Ti2SiGe (P-6m2), (0001) in-plane biaxial strain of -2.4%, no out-of-plane cell relaxation by DFT-r2SCAN => mean Fermi velocity 3.907 10⁵ m/s, energy relative to the unstrained cell 15.37 meV/atom, mean in-plane stress, positive in tension -5.949 GPa
Al2AsSb (P4/mmm), 1 GPa by DFT (LDA) (remark: doubtful) => mean Fermi velocity 6.287 10⁵ m/s
SnEuN2 (P3m1), (0001) plane strained biaxially by +0.8% by DFT-r2SCAN => mean Fermi velocity 1.535 10⁵ m/s, largest spin moment on one atom 6.259 μB
Cu3Au-type Cu3Pt by DFT-PBE (remark: doubtful) => mean Fermi velocity 5.985 10⁵ m/s
PdCoOS (R3m), +2% biaxial strain in the (11-20) plane, other dimensions held by DFT-PBE => mean Fermi velocity 2.427 10⁵ m/s, energy relative to the unstrained cell 12.87 meV/atom, mean in-plane stress, positive in tension 7.295 GPa
VCdN2 (R-3m), at the lattice parameters of MnVN2 by DFT-PBE => mean Fermi velocity 1.863 10⁵ m/s, largest spin moment on one atom 0.909 μB
hafnium nitride (P6_3/mmc), uniaxial [0001] strain of +1.6% by DFT-PBE (remark: doubtful) => mean Fermi velocity 6.402 10⁵ m/s
gallium telluride (Pm-3m) by PW91 => mean Fermi velocity 8.498 10⁵ m/s
Cu3Au-type Pt3Ti by WC => mean Fermi velocity 2.664 10⁵ m/s, shear modulus (Hill average) 121.6 GPa, Young's modulus (Hill average) 316.4 GPa, elastic constant C11 381.3 GPa, elastic constant C12 206.5 GPa, elastic constant C44 151.7 GPa
NbAlN2 (P-3m1) by DFT-r2SCAN (remark: doubtful) => mean Fermi velocity 4.594 10⁵ m/s
Sn2Au (Fm-3m) by DFT-PBE (remark: doubtful) => mean Fermi velocity 9.572 10⁵ m/s
CoFe (R-3m) by DFT-PBEsol => mean Fermi velocity 2.719 10⁵ m/s, largest spin moment on one atom 2.364 μB; vs lab value: CoFe (Pm-3m): ordered moment 2.9 μB (for Fe, ordered alloy, neutron diffraction and magnetometer)
FeCo2Si (Fm-3m), +1% biaxial strain in the (001) plane by DFT-PBE => mean Fermi velocity 2.916 10⁵ m/s, largest spin moment on one atom 2.845 μB; vs lab value: unstrained FeCo2Si (L2_1 full Heusler, Fm-3m): ordered moment 2.6 μB (for Fe, 300 K, XMCD at L2)
alpha′-InAg3 by DFT-PBE => mean Fermi velocity 11.82 10⁵ m/s, shear modulus (Hill average) 20.57 GPa, Young's modulus (Hill average) 56.77 GPa, elastic constant C11 91.14 GPa, elastic constant C12 72.61 GPa, elastic constant C44 34.80 GPa; vs lab value: InAg3 (alloy, P63/mmc): Young's modulus 82.3 GPa (303 K, nanoindentation)
silver (Fm-3m) by DFT-r2SCAN => mean Fermi velocity 14.66 10⁵ m/s, shear modulus (Hill average) 30.50 GPa, Young's modulus (Hill average) 83.42 GPa, elastic constant C11 126.6 GPa, elastic constant C12 94.13 GPa, elastic constant C44 46.44 GPa; vs lab value: shear modulus 28 GPa (approximate), Young's modulus 75 GPa (293 K), C11 122 GPa (cubic, 298 K), C12 89.7 GPa (single crystal, 293 K, isothermal), C44 46.12 GPa (300 K, adiabatic)
tellurium (C2/m) by DFT-PBEsol => mean Fermi velocity 6.475 10⁵ m/s
HgCo2Ti (Fm-3m) by DFT (LDA) => mean Fermi velocity 3.098 10⁵ m/s
tantalum carbide (P6_3/mmc) by DFT-PBE (remark: doubtful) => mean Fermi velocity 6.003 10⁵ m/s
1T-germanium diselenide, at the lattice parameters of SnSe2 by rev-vdW-DF2 => mean Fermi velocity 3.135 10⁵ m/s, elastic constant C11 54.70 GPa, elastic constant C12 18.60 GPa, elastic constant C13 8.28 GPa, elastic constant C33 -2.87 GPa, elastic constant C44 4.77 GPa
CuIn (P-3m1) by DFT-PBEsol (remark: doubtful) => mean Fermi velocity 9.507 10⁵ m/s
RhCuO2 (R-3m), 6 GPa by DFT (LDA) (remark: doubtful) => mean Fermi velocity 3.421 10⁵ m/s
trinickel silicide (Pm-3m), (111) plane strained biaxially by +3.6% by DFT-r2SCAN => mean Fermi velocity 1.693 10⁵ m/s
PbGe (P6_3/mmc), 4.5 GPa by DFT-PBEsol (remark: doubtful) => mean Fermi velocity 9.195 10⁵ m/s
Sn3Y (Fm-3m), at the lattice parameters of YCd3 by WC (remark: doubtful) => mean Fermi velocity 6.232 10⁵ m/s